{"compound": "M-YTaO4", "space_group": "C2/c", "method": "RPBE", "remark": "doubtful: it includes the strain energy of another functional's geometry", "formation enthalpy [eV atom⁻¹]": -3.1, "measured": "formation enthalpy -2067 kJ/mol (powder, 298 K, oxide melt solution calorimetry)"}
{"compound": "cubic GeTe", "space_group": "Fm-3m", "method": "PET-OMat-S (machine-learned potential)", "remark": "doubtful: it includes the strain energy of another functional's geometry", "formation enthalpy [eV atom⁻¹]": -0.1, "measured": "GeTe (R3m): formation enthalpy -7.8 kcal/mol (298 K)"}
{"compound": "monoclinic WVNa6O8", "space_group": "P2", "method": "DFT (PBEsol)", "maximum site-projected spin moment [μ_B]": 0.667}
{"compound": "cubic Ga12Th", "space_group": "Fm-3m", "method": "PET-OMat-S (machine-learned potential)", "second-order elastic constant C11 [GPa]": 43.23, "second-order elastic constant C12 [GPa]": 52.67, "second-order elastic constant C44 [GPa]": 23.44}
{"compound": "monoclinic V6NaK2O13", "space_group": "C2/m", "method": "r2SCAN meta-GGA", "maximum site-projected spin moment [μ_B]": 1.340}
{"compound": "tetragonal Zn2Cu5Ni4Lu", "space_group": "P4/mbm", "method": "DFT (PBE)", "magnetic moment [μ_B/atom]": 0.0}
{"compound": "h-boron nitride", "space_group": "P63/mmc", "system": "+0.75% uniaxial strain along [1-100]", "method": "rVV10", "conduction-band effective mass [m₀]": 0.55}
{"compound": "rock-salt CaTe", "space_group": "Fm-3m", "system": "+2% uniaxial strain along [001]", "method": "PET-MAD-S 1.6 (machine-learned potential)", "E_strain [meV/atom]": 3.188, "uniaxial normal stress (compression negative) [GPa]": 1.503}
{"compound": "L12 Ir3V", "method": "revPBE", "density of states N(E) averaged over approximately E_F ± 0.2 eV [states/eV per atom]": 0.581, "mean Fermi speed [10⁵ m/s]": 4.540}
{"compound": "orthorhombic VZrHf2O8", "space_group": "Cmmm", "method": "DFT (PBEsol)", "calculated E_g [eV]": 0.0}
{"compound": "Li3As", "space_group": "P63/mmc", "method": "DFT-LDA", "calculated lowest direct band-gap energy E_dir [eV]": 1.729}
{"compound": "monoclinic Pt3CoGeSi3", "space_group": "Pm", "method": "SevenNet-0 (machine-learned potential)", "remark": "without LO-TO splitting", "highest-frequency Γ mode without LO–TO splitting [cm-1]": 355}
{"compound": "CuSbTe2", "space_group": "R3m", "method": "r2SCAN meta-GGA", "formation enthalpy [eV atom⁻¹]": 0.1}
{"compound": "trigonal PdCo2Fe3", "space_group": "P-3m1", "method": "EAM (force field)", "remark": "without LO-TO splitting", "highest-frequency Γ mode without LO–TO splitting [cm-1]": 287}
{"compound": "TaTiRu2", "space_group": "P4/mmm", "system": "+3% biaxial strain in the (100) plane", "method": "DFT-LDA", "density of states N(E) averaged over approximately E_F ± 0.2 eV [states/eV per atom]": 0.830, "E_strain [meV/atom]": 32.48, "average in-plane normal stress (+ tensile, − compressive) [GPa]": 11.85}
{"compound": "trigonal Y2O2Se (yttrium oxyselenide)", "space_group": "P-3m1", "system": "+2% uniaxial strain along [0001]", "method": "LAK", "volume [Å^3/atom]": 18}
{"compound": "WNbO4", "space_group": "P-6m2", "system": "-3% biaxial strain in the (0001) plane", "method": "PBE+D3(BJ)", "volume [Å^3/atom]": 11}
{"compound": "hexagonal MoWSe4", "space_group": "P-6m2", "system": "+3% biaxial strain in the (0001) plane", "method": "PBE0", "calculated E_g [eV]": 1.7, "measured": "Mo0.5W0.5Se2 (monolayer, P63/mmc): optical gap 1.63 eV (monolayer, 12 K, photoluminescence)"}
{"compound": "cubic Ti4Cr3CaO12", "space_group": "Im-3", "method": "PBE+U", "a-axis lattice constant [Å]": 7.554}
{"compound": "monoclinic Ga2ScYN4", "space_group": "Cm", "method": "DFT (PBE)", "formation enthalpy [eV atom⁻¹]": -0.8}
{"compound": "cristobalite-type aluminum phosphate", "space_group": "I-4", "system": "on the lattice of AlAsO4", "method": "PBE0@PBE", "calculated E_g [eV]": 8.1, "measured": "unstrained AlPO4 (phase not stated): optical gap 8.1 eV"}
{"compound": "trigonal ZnMgO2", "space_group": "P3m1", "system": "+1% biaxial strain in the (0001) plane", "method": "PET-OMat-S (machine-learned potential)", "E_strain [meV/atom]": 1.457, "average in-plane normal stress (+ tensile, − compressive) [GPa]": 1.875}
{"compound": "monoclinic Al2GaBN4", "space_group": "Cm", "method": "GW (G0W0 from PBE)", "calculated lowest direct band-gap energy E_dir [eV]": 4.328}
{"compound": "rhombohedral BiFeO3 (bismuth ferrite)", "space_group": "R3c", "method": "r2SCAN meta-GGA", "remark": "not the ground state", "maximum site-projected spin moment [μ_B]": 3.862, "measured": "ordered moment 4.11 μB (rhombohedrally distorted perovskite, single crystal, for Fe)"}
{"compound": "orthorhombic AlBNP", "space_group": "Amm2", "method": "r2SCAN+rVV10", "a-axis lattice constant [Å]": 6.915, "unit cell dimension b [Å]": 3.146, "c lattice constant [Å]": 16.82, "mass density [g/cc]": 2.254, "average nearest-neighbor distance [Å]": 1.765}
{"compound": "orthorhombic sodium hydroxide", "system": "-1.5% uniaxial strain along [100], other dimensions held", "method": "LAK", "remark": "doubtful: the cells may differ in a second way, such as a distortion that only some of them made, so their differences needn't come from the stated change", "hole eff. mass (directional harmonic avg.) [m₀]": 1.462, "uniaxial normal stress (compression negative) [GPa]": -1.472}
{"compound": "orthorhombic B5P2As2Sb", "space_group": "Imm2", "method": "DFT (PBEsol)", "volume [Å^3/atom]": 14}
{"compound": "CoPbH3", "space_group": "Cmcm", "method": "r2SCAN+rVV10", "volume [Å^3/atom]": 11}
{"compound": "NaLuTi2O6", "space_group": "Amm2", "method": "WC", "calculated E_g [eV]": 2.3}
{"compound": "AlAs (aluminum arsenide)", "method": "DFT-LDA", "average electronic part of the relative permittivity": 9.476, "n_avg (long-wavelength limit, mean over directions)": 3.078, "optical anisotropy Δn (n_e − n_o)": 0.000, "measured": "electronic permittivity 8.2 (zinc-blende), refractive index 3.178 (zincblende, 298 K, at band-gap photon energy)"}
{"compound": "W3MoSe6Te2", "space_group": "Pmm2", "method": "PET-OMat-S+D3(BJ) (machine-learned potential)", "polycrystalline shear modulus in the Voigt-Reuss-Hill approximation [GPa]": 33.62, "VRH Young's modulus [GPa]": 83.14, "VRH Poisson's ratio": 0.236}
{"compound": "tetragonal Sn5CaBa4O15", "space_group": "P4/mmm", "method": "rigid-ion Morse (force field)", "volume [Å^3/atom]": 14}